First-principles data

According to r²SCAN+rVV10, Hg₄MnSe₅ (#160) has a largest atomic moment of 4.28 μB, a magnetisation of 0.00 T, a size of the spin polarisation at Fermi level of 0.0 % and a lead of parallel spins over the best other order of -79 meV per magnetic atom.
At the r2SCAN meta-GGA level, vanadyl molybdate (VMoO₅) (#40) shows a largest atomic moment of 0.61 μB, a magnetisation of 0.00 T and a lead of parallel spins over the best other order of -19 meV per magnetic atom. Experiment gives VMoO5 (P4/n) an ordered moment of 0.41 μB (for V, 2 K, neutron powder diffraction).
At the r2SCAN meta-GGA level, Hf6FeAl2 (P-62m) shows a largest atomic moment of 1.26 μB, a magnetisation of 0.00 T, a size of the spin polarisation at Fermi level of 0.0 % and a lead of parallel spins over the best other order of -20 meV per magnetic atom.
At the r2SCAN meta-GGA level, KLiFeSe₂ (#119) shows a largest atomic moment of 3.28 μB, a magnetisation of 0.00 T and a lead of parallel spins over the best other order of -122 meV per magnetic atom.